Compound; Space group; Theory; Formation energy [eV per atom]; lab value
BaSi6ON8; Imm2; DFT (r2SCAN); -1.54; -
strontium subnitride (Sr2N); R-3m; rev-vdW-DF2; -0.68; -
V7Ge; Pm-3; DFT (PBEsol); -0.20; -
SnGe4Te4Se; R3m; vdW-DF-cx; -0.16; -
magnesium tetraboride (MgB4); Pnma; hybrid DFT (HSE06); -0.15; formation enthalpy -71.93 kJ/mol (calorimetry)
BaB4S7; Pmn21; DFT (r2SCAN); -0.87; -
CaFeO2; P-421m; DFT (r2SCAN); -2.28; -
Rb2TiBr4F2; I4/mmm; HSE06+D3; -2.22; -